{"formula": "anatase HfO2", "sg": "I41/amd, No. 141", "xc": "MACE-MPA-0 (machine-learned potential)", "volume [Å³/atom]": 14, "measured": "HfO2 (P21/c): volume 11.53 Å³/atom (diffraction)"}
{"formula": "C2 N2 Nb1 Ti3", "sg": "R3m, No. 160", "case": "uniaxial [11-20] strain of -4.5%", "xc": "GFN1-xTB (tight binding)", "volume [Å³/atom]": 9}
{"formula": "α-Li3N", "case": "(0001) plane strained biaxially by +2%", "xc": "r2SCAN+D4", "volume [Å³/atom]": 11, "measured": "unstrained Li3N (P6/mmm): volume 11.36 Å³/atom (diffraction)"}
{"formula": "Cs2U2O7", "sg": "C2/m", "case": "+0.75% biaxial strain in the (001) plane", "xc": "DFT (LDA)", "volume [Å³/atom]": 19}
{"formula": "Ge1 Mn1", "sg": "Pm-3m, No. 221", "xc": "DFT-PBEsol", "volume [Å³/atom]": 12}
{"formula": "Al3 As6 Ga4 P1", "sg": "R3m, No. 160", "xc": "hybrid DFT (HSE06)", "volume [Å³/atom]": 23}
{"formula": "ordered Hf0.5Zr0.5O2", "sg": "I41/a, No. 88", "case": "(001) plane strained biaxially by -0.5%", "xc": "MACE-MPA-0 (machine-learned potential)", "volume [Å³/atom]": 11}
{"formula": "Al3 Co2 Fe3", "sg": "R3m, No. 160", "case": "at p = 9 GPa", "xc": "MACE-MPA-0 (machine-learned potential)", "volume [Å³/atom]": 11}
{"formula": "Mg4 S7 Sn3", "sg": "Imm2, No. 44", "case": "at p = 2 GPa", "xc": "hybrid DFT (HSE06)", "volume [Å³/atom]": 20}
{"formula": "Br1 Cl2 Rb3", "sg": "P-3m1, No. 164", "xc": "PET-OMAD-S+D3(BJ) (machine-learned potential)", "volume [Å³/atom]": 35}
{"formula": "C10H14O4Pt", "sg": "P-1, No. 2", "case": "(001) plane strained biaxially by -0.8%", "xc": "r2SCAN+D3(BJ)", "volume [Å³/atom]": 9, "measured": "unstrained C10H14O4Pt (P-1): volume 9.54 Å³/atom (200 K, diffraction)"}
{"formula": "Hg1 S1 Se1 Zn1", "sg": "P3m1, No. 156", "xc": "MACE-MPA-0 (machine-learned potential)", "volume [Å³/atom]": 25}
{"formula": "Ba2 Cr1 O6 U1", "sg": "P4/mmm, No. 123", "case": "ordered P4/mmm structure with 67% unlike-atom pairs", "xc": "MACE-MPA-0 (machine-learned potential)", "volume [Å³/atom]": 15}
{"formula": "Au2GeSe3", "sg": "Imm2", "xc": "DFT-PBEsol", "volume [Å³/atom]": 25}
{"formula": "Ag1 Co1 Ru1", "sg": "P3m1, No. 156", "xc": "DFT-PBEsol", "volume [Å³/atom]": 14}
{"formula": "Cu3Au-type HfIr3", "case": "at p = 2 GPa", "xc": "HISS+SOC", "volume [Å³/atom]": 15, "measured": "HfIr3 (Pm-3m) at ambient pressure: volume 15.13 Å³/atom (diffraction)"}